Computed values

- Hg2Cd2Se3Te (Pm), -0.75% biaxial strain in the (100) plane: PBEsol volume 29.7 Å³/atom
- magnesium sulfate (MgSO₄) (I-4), uniaxial strain ∥ [001]: -1%: PET-OMat-S (machine-learned potential) volume 17.8 Å³/atom; vs measured: unstrained MgSO4 (Pnma): volume = 11.35 Å³/atom (293 K, diffraction)
- MgLa₂Zn (P4/mmm): MACE-MPA-0 (machine-learned potential) volume 28.8 Å³/atom
- In₂Al₃GaAs₄P₂ (Cm), pressurized to 2 GPa: r2SCAN volume 23.2 Å³/atom
- BiSbSTeSe (Cm), ε_biax = +1% in the (100) plane: r2SCAN+D4 volume 30.0 Å³/atom
- CuCoZnGa (F-43m): HSE03 volume 13.1 Å³/atom
- Lu₃TlC (Pm-3m): PET-OMAD-S (machine-learned potential) volume 21.1 Å³/atom
- Y₂AuIn (P4/mmm): PBEsol volume 24.0 Å³/atom
- RbO2Cl (Cmcm): r2SCAN volume 20.0 Å³/atom
- CsKPF₆ (P3m1): PBEsol (remark: doubtful) volume 18.0 Å³/atom
- ZrVGa (I4/mmm): HSE06 volume 17.1 Å³/atom
- Sr₃Zn₂P₄ (C2/m): r2SCAN volume 22.9 Å³/atom
- Li₂CdSnTe₂Se₂ (Fmm2): HISS volume 29.0 Å³/atom
- Al₂AsSb (R3m), uniaxial strain ∥ [11-20]: -0.5%: PBEsol volume 26.0 Å³/atom
- GaAl₂N₃ (I4/mmm): r2SCAN volume 8.6 Å³/atom
- Rb₂Na₂HgAs₂ (R-3m): LAK volume 36.4 Å³/atom
- Mg₄La₅Y₃ (I4/mmm): r2SCAN+SOC volume 31.8 Å³/atom
- LuGeTe₃ (P-31m): r2SCAN+D3(BJ) volume 32.7 Å³/atom
- Cs₂Al₂As₂S (C2/m), pressurized to 8 GPa: HSE06 volume 24.7 Å³/atom
- LaAlH6 (Fm-3m): AM05 volume 16.1 Å³/atom
- Hf3O (R-3c): HSE06 volume 17.3 Å³/atom
- lanthanum copper oxysulfide (LaCuOS) (P4/nmm): HSE06 volume 17.0 Å³/atom; vs measured: volume = 17.00 Å³/atom (diffraction)
- lutetium titanate (Lu₂Ti₂O₇) (C2/m), uniaxial strain ∥ [001]: -3%: r2SCAN+SOC volume 14.0 Å³/atom
- PdNiF₆ (R-3): r2SCAN volume 11.6 Å³/atom